Calculated properties

DD-r2SCANH with spin-orbit coupling run on orthorhombic Sb2Se3, geometry: r2SCAN-rVV10 finished: calculated Eg = 1.3 eV [measured: band gap = 1.16 eV (indirect, optical absorption threshold)]
PBE0 run on α-KNO3 (Pnma) finished: calculated Eg = 5.9 eV
vdW-DF2 run on rhombohedral Sb (#166) finished: calculated Eg = 0.0 eV [measured: Sb (amorphous): band gap = 0.1 eV]
r2SCAN0 run on CoGa2O4 (#74), lattice parameters and atomic positions from r2SCAN+U finished: calculated Eg = 3.8 eV [measured: CoGa2O4 (Fd-3m): optical gap = 3.55 eV (single crystal, melt-grown bulk, ellipsometry)]
r2SCAN0 run on Mn3Ta2O8 (#88), lattice parameters and atomic positions from r2SCAN+U finished: calculated Eg = 5.0 eV
HSEsol run on rock-salt CsH finished: calculated Eg = 3.0 eV [measured: band gap = 4.4 eV (at zero pressure)]
B3LYP run on β-Ga2O3 finished: calculated Eg = 4.2 eV [measured: band gap = 4.8 eV (approximate)]
PBE0 run on LiZnN (#216), geometry optimized with r2SCAN finished: calculated Eg = 2.5 eV [measured: band gap = 1.91 eV (at an unstated temperature)]
HSE06+D3 run on Sn2P2Se6 (#14) finished: calculated Eg = 1.5 eV [measured: band gap = 1.73 eV (single crystal)]
HSE06+D3 run on spinel CdCr2S4 (#227) (remark: D3 may have made this false) finished: calculated Eg = 1.9 eV [measured: optical gap = 1.57 eV (spinel, optical measurements)]
HSE06 run on rhombohedral SbI3 (R-3), on the r2SCAN+rVV10 structure finished: calculated Eg = 2.6 eV [measured: band gap = 2.3 eV]
HISS run on CuP2 (P21/c), on the r2SCAN structure finished: calculated Eg = 1.9 eV [measured: band gap = 1.55 eV (optical absorption edge at room temperature)]
HSE06 run on antifluorite K2Te finished: calculated Eg = 2.9 eV
rVV10 run on Sr2CaWO6 (#14) finished: calculated Eg = 3.1 eV [measured: band gap = 3.6 eV (powder, diffuse reflectance)]
rev-vdW-DF2 run on spinel CdIn2S4 finished: calculated Eg = 1.0 eV [measured: band gap = 2.3 eV (thiospinel, powder, UV-vis/NIR diffuse reflectance)]
G0W0 from r2SCAN run on orthorhombic Ba2SiO4, geometry optimized with r2SCAN finished: calculated Eg = 7.5 eV
B3LYP run on PbFeO(BO3) (Pnma) finished: calculated Eg = 3.5 eV
G0W0 from HSE06 run on In2BP3O12 (#176), geometry optimized with r2SCAN finished: calculated Eg = 8.0 eV
r2SCAN0 run on NaSc(SeO3)2 (#62) finished: calculated Eg = 6.5 eV [measured: optical gap = 5.5 eV (298 K, UV-vis diffuse reflectance)]
PBE0 run on α-InCl (#198) finished: calculated Eg = 3.6 eV
B3LYP run on gamma-CuI finished: calculated Eg = 2.7 eV [measured: band gap = 3.06 eV (sphalerite, 298 K)]
an optimally tuned hybrid with spin-orbit coupling run on BaAl4Se7 (Pc), on the r2SCAN+rVV10 structure finished: calculated Eg = 4.1 eV
B3LYP run on Mn2SiO4 (Pnma) finished: calculated Eg = 4.0 eV
HSEsol run on zabuyelite (Li2CO3) finished: calculated Eg = 7.2 eV [measured: optical gap = 7.5 eV (roughly, between 7.1 and 7.6 eV by the onset's assumed shape, at 295 K, by reflection electron energy loss spectroscopy)]
TASK run on Ti4O7 (P-1), on the r2SCAN+U structure finished: calculated Eg = 0.2 eV [measured: Ti4O7 (phase not stated): optical gap = 0.25 eV (low-temperature phase, absorption onset near 5 um, optical absorption onset)]
r2SCAN+DMFT at 600 K with a fixed double counting, paramagnetic run on LiCu3TiS4 (P-43m), on the r2SCAN structure finished: calculated Eg = 1.7 eV [measured: band gap = 2.23 eV (powder, diffuse reflectance)]
PBEsol with ACBN0's U's run on c-Zr3N4 (I-43d), on the r2SCAN structure finished: calculated Eg = 1.4 eV [measured: band gap = 1.6 eV (cubic (c-Zr3N4))]
HSE06+D3 run on scheelite-type CaMoO4 (#88) finished: calculated Eg = 5.0 eV [measured: band gap = 3.79 eV (tetragonal scheelite, powder, UV-vis diffuse reflectance)]
HSEsol run on MgCr2O4 (Fd-3m) finished: calculated Eg = 4.6 eV [measured: MgCr2O4 (Fd-3m): optical gap = 1.95 eV (nanostructure, diffuse reflectance)]
r2SCAN+rVV10 run on orpiment (As2S3) (P21/c) finished: calculated Eg = 2.1 eV [measured: band gap = 2.5 eV (monoclinic)]
HSE06+D3 run on ThOSe (P4/nmm) finished: calculated Eg = 1.4 eV [measured: band gap = 1.65 eV (single crystal, single-crystal optical absorption)]
HSE06 run on KEuPSe4 (P21/m), on the r2SCAN+rVV10 structure finished: calculated Eg = 1.6 eV [measured: band gap = 1.88 eV]